Simulation summary

1. K2NaAlH6 (space group Fm-3m): PBE calculated electronic band gap 2.5 eV
2. GaInAsBi (space group P3m1), (11-20)-oriented surface, 8.7 Å film: PBE+D3(BJ) calculated electronic band gap 0.8 eV
3. ordered Sc₀.₄In₀.₂Al₀.₂Ga₀.₂N (space group Imm2): PBE calculated electronic band gap 1.5 eV
4. BeZnO₂ (space group P3m1), (11-20)-oriented surface, 8.9 Å film: HSE06@PBE calculated electronic band gap 4.2 eV
5. Cu₂Al₃ (space group P-3m1), (0001)-oriented surface, 10.1 Å film: PBEsol+D3(BJ) calculated electronic band gap 0.0 eV
6. Nb₃VC₂ (space group P3m1), (11-20)-oriented surface, 7.7 Å film: HSE06 calculated electronic band gap 0.0 eV
7. ZnSiN₂ (space group R3m), (11-20)-oriented surface, 9.2 Å film: HSE06@PBE calculated electronic band gap 2.6 eV
8. GaAlO₃ (space group R-3): HSE06@PBE calculated electronic band gap 5.5 eV; vs experiment: GaAlO3 (alloy, R-3c): band gap = 6.45 eV (film, XPS energy-loss onset)
9. ZrSi₂O₆ (space group C222): HSE03 calculated electronic band gap 6.4 eV
10. ordered GeTe₀.₅Se₀.₅ (space group Pmc2₁), atomically thin sheet, 3 layers: rev-vdW-DF2 calculated electronic band gap 0.5 eV
11. Bi2Te3 (space group R-3m), sheet, 1 layer: r²SCAN+D3(BJ) calculated electronic band gap 1.4 eV; vs experiment: Bi2Te3 (rhombohedral tetradymite, R-3m): band gap = 0.14 eV (film, 10 layers, 300 K, ARPES)
12. AlGa₂N₃ (space group Cmc2₁): HSE06@PBE calculated electronic band gap 3.8 eV; vs experiment: AlGa2N3 (alloy, P63mc): band gap = 4.09 eV (film, photoluminescence peak)
13. MgCd₂Te₃ (space group P3m1), (11-20)-oriented surface, 9.3 Å film: WC calculated electronic band gap 1.7 eV
14. CuSn₄ (space group Ccce), (110)-oriented surface, 11.3 Å film: PBEsol calculated electronic band gap 0.0 eV
15. Ga2S2Se (space group Cc): PBEsol calculated electronic band gap 1.1 eV
16. ZnTe (space group F-43m): HSE06@PBE calculated electronic band gap 2.2 eV; vs experiment: band gap = 2.3 eV (zincblende)
17. ordered Mg₀.₅Cd₀.₅Se (space group I-42d), (110)-oriented surface, 4.2 Å film: PBE0@PBE calculated electronic band gap 4.0 eV
18. ordered WS₀.₅Se₁.₅ (space group P2₁/m), atomically thin sheet, 2 layers: HSE06@PBE calculated electronic band gap 1.8 eV
19. gamma-GaSe (space group R3m), sheet, 1 layer: rev-vdW-DF2 calculated electronic band gap 2.0 eV; vs experiment: GaSe (R3m): band gap = 2.3 eV (film, doped, 3 layers, 77 K, Scanning tunnelling spectroscopy)
20. CsKO (space group F-43m): HSE06@PBE calculated electronic band gap 3.5 eV
21. PdAu4 (space group C2/m), (001) surface, 18.0 Å film: revPBE calculated electronic band gap 0.0 eV
22. Ga3PAsSb (space group Imm2): HSE06 calculated electronic band gap 1.1 eV
23. HfSiC₂ (space group R3m), (11-20)-oriented surface, 9.9 Å film: RPBE calculated electronic band gap 0.8 eV
24. LiO4I (space group I41/a): PBEsol+D3 (remark: doubtful: it relaxed to a cell whose proportions differ from the given one's by over 8%) calculated electronic band gap 1.0 eV
25. Pd₃P₂S₈ (space group P-3m1): HSE06@PBE calculated electronic band gap 2.5 eV; vs experiment: optical gap = 2.2 eV (trigonal, approximate)
26. PbCl2-type ThS₂ (space group Pnma): PBE0 calculated electronic band gap 2.3 eV
27. NiCu₆, (001)-oriented film, about 8 Å thick ({311} on the underlying cubic axes), with Ag for the outermost Cu: WC calculated electronic band gap 0.0 eV
28. ordered Sr₀.₅Ca₂.₅Sn₀.₅Ge₀.₅O (space group Amm2): HSEsol (remark: doubtful: the step to a band edge, which was taken from another method's bands, may not hold here) calculated electronic band gap 0.0 eV
29. FeTaO₄ (space group P2₁/c), (001)-oriented surface, 5.1 Å film: PBEsol (remark: not the ground state) calculated electronic band gap 0.2 eV
30. Mg₃Se₂S (space group Cmc2₁), (010)-oriented surface, 7.2 Å film: HSE06@PBE calculated electronic band gap 3.8 eV
31. lonsdaleite-type Sn, (0001)-oriented surface, 15.2 Å film, hydrogen-capped: r2SCAN (remark: doubtful: so small a gap may close between the k-points) calculated electronic band gap 0.1 eV; vs experiment: bulk Sn (α (gray tin), Fd-3m): band gap = 0.0 eV (zero-gap)
32. ordered CdS₀.₅Te₀.₅ (space group R3m): LDA calculated electronic band gap 0.0 eV